Computed values

stishovite (silica) / GGA-PBE / volume: 8.0 Å³/atom; vs experiment: volume 7.79 Å³/atom (diffraction)
TeSe3 in Im-3m / PET-OMAD-S (machine-learned potential) (remark: doubtful: the cell and its end members may not have kept one structure) / energy of mixing from Te and Se in the Pm-3m structure: -8.739 meV/atom
trigonal Mg3HgS2Se2 in P3m1, (11-20) surface, 8.3 Å thick film / HSE06@PBE / computed band gap: 2.95 eV
W3MoTe3Se5 in Pm / GGA-PBE (remark: doubtful: it includes the strain energy of another functional's geometry) / energy of formation: -0.33 eV/atom
hexagonal MoWSe2S2 in P-6m2, vanadium substitutional on W, sublattice concentration 1/4 / rev-vdW-DF2 / substitution energy: -0.32 eV
WSiGe in P3212, (0001) surface, 8.9 Å film / GGA-PBEsol / work function: 4.40 eV
scheelite-type zirconium silicate, V_Zr×, 24-atom supercell / r²SCAN / mean outward shift of the defect site's first shell of neighbours: 0.209 Å / largest shift of a host atom: 0.590 Å
Th-Cu compound ThCu2, film, in (10-11) orientation,, ca. 10 Å thick, outermost copper exchanged for zinc / GGA-PBEsol / work function: 3.37 eV